Computed values

PET-OMAD-S (machine-learned potential) run on monoclinic Cl₆K₂Sn finished: cell volume per atom = 28.2 Å^3/atom [observed: Cl6K2Sn (P4/mnc): volume 27.61 Å³/atom (diffraction)]
PET-OMat-S (machine-learned potential) run on Co₂NiRu (P6̄m2) finished: cell volume per atom = 11.8 Å^3/atom
MACE-MPA-0 (machine-learned potential) run on GaP (R-3m), +3.6% biaxial strain in the (0001) plane finished: cell volume per atom = 21.8 Å^3/atom [observed: unstrained GaP (F-43m): volume 20.24 Å³/atom (diffraction)]
PET-OMAD-S (machine-learned potential) run on Ge₂NiPd (Pmn2₁), +1% [010] uniaxial strain finished: cell volume per atom = 14.6 Å^3/atom